DFT results

K3NaP2O6F2 (P-3m1), neutral K vacancy (6-fold site), 28-atom cell by r2SCAN => mean outward shift of the defect site's first shell of neighbours 0.139 Å, largest shift of a host atom 0.168 Å
AlB2-type chromium diboride, point defect Sn(Cr), 12.5% Sn doping by HSE12s => density of states within about 0.4 eV of the Fermi level 0.205 states/eV per atom, spin polarisation near the Fermi level 19.90 %, net spin moment of the cell 17.94 μB, largest spin moment on one atom 2.947 μB
AgBiSF2 (Cmcm) by HSE06 => theoretical smallest direct gap 3.820 eV
tetragonal calcium molybdenum oxide (CaMoO4) (I4_1/amd, No. 141), point defect v(Ca)^{0}, 48 atoms/cell by DD-RSH-CAM => theoretical gap between filled and empty levels 3.585 eV, net spin moment of the cell 2 μB, largest spin moment on one atom 0.608 μB
orthorhombic Ti2Pt2InBi (Fdd2, No. 43) by r2SCAN => lattice constant a 8.848 Å, lattice constant b 8.851 Å, lattice constant c 12.56 Å
orthorhombic RbKAgP (Amm2, No. 38), point defect Na(Rb), 1 out of 8 by optB88-vdW (remark: doubtful: it includes the strain energy of another functional's geometry) => substitution energy 0.27 eV
monoclinic ordered Mg2Si0.25Ge0.75O4 (Pm, No. 6) by SevenNet-0 (machine-learned potential) => shear modulus (Hill average) 61.98 GPa, Young's modulus (Hill average) 157.0 GPa, highest zone-centre vibration of the computed cell 911.2 cm⁻¹, energy of mixing from Mg2SiO4 and Mg2GeO4 in the Pnma structure 2.051 meV/atom, Poisson's ratio (Hill average) 0.266, longitudinal speed of sound in a polycrystal 7.250 km/s
rhombohedral BaLa2Pt(11-20) surface (R-3m, No. 166), 10.6 Å slab by HSE06 => density of states within about 0.2 eV of the Fermi level 1.244 states/eV per atom
trigonal MnPd2O6 (P-31m, No. 162) by rVV10 => mean electron effective mass 0.69 m_e
monoclinic Sc5SiTe5 (C2/m, No. 12) by HSE06 => density of states within about 0.4 eV of the Fermi level 0.247 states/eV per atom
monoclinic ordered Hf0.5Ti0.5PtSe4 (C2, No. 5) by rVV10 => volume 23.7 Å³/atom
Ba2SrZn, slab model of the (110) surface, thickness: approx. 8 Å by optB88-vdW => theoretical band gap 0.00 eV
GaAlSb2 (I-42d), (110) surface, 17.4 Å film by LDA => electron affinity 4.18 eV
orthorhombic Pd8AuSn2(010) surface (Immm, No. 71), 10.8 Å slab by HSE06 => theoretical band gap 0.00 eV
cubic nickel(II) aluminate (NiAl2O4) (Fd-3m, No. 227), point defect Sn(Al), 1 out of 16 by r2SCAN (remark: doubtful: the cells may be in different spin or electronic states, so their differences needn't come from the stated change) => change in volume per atom 2.616 %
Ca3PdNi (P21/m), (010) surface, 8.3 Å film by r2SCAN => density of states within about 0.2 eV of the Fermi level 0.725 states/eV per atom
tetragonal SrScAs (P4/nmm, No. 129), point defect Sc(As)^{0}, 48-atom supercell, referenced to the pure elements by r2SCAN => formation energy 5.37 eV
DyPd2In (Fm-3m) by PBEsol => net magnetic moment 1.21 μB/atom
rutile magnesium difluoride (P4_2/mnm, No. 136), point defect Ca(Mg), 1 out of 8 by HSE06 => theoretical widest gap near the Fermi level 9.211 eV, theoretical gap between filled and empty levels 9.211 eV; vs lab value: undoped MgF2 (P42/mnm): band gap 12.4 eV (reflectance)
trigonal BaOsFeO6 (P312, No. 149), point defect F(i)^{0}, 27-atom supercell, referenced to the pure elements by r2SCAN (remark: doubtful: the cells may be in different spin or electronic states, so their differences needn't come from the stated change) => formation energy -2.37 eV
rhombohedral Sc2AsS (R-3m, No. 166), point defect Mo(Sc), 1 out of 14 by PBEsol => substitution energy 3.63 eV
orthorhombic CsHO (Pnma, No. 62) by HISS => theoretical band gap 6.08 eV
IrPtGe2 (P21/m), neutral Pt vacancy, 32-atom cell by GAM => density of states within about 0.4 eV of the Fermi level 0.253 states/eV per atom
Pb3S2Se (P21/m), (010) surface, 8.4 Å film by WC => ionization energy 4.49 eV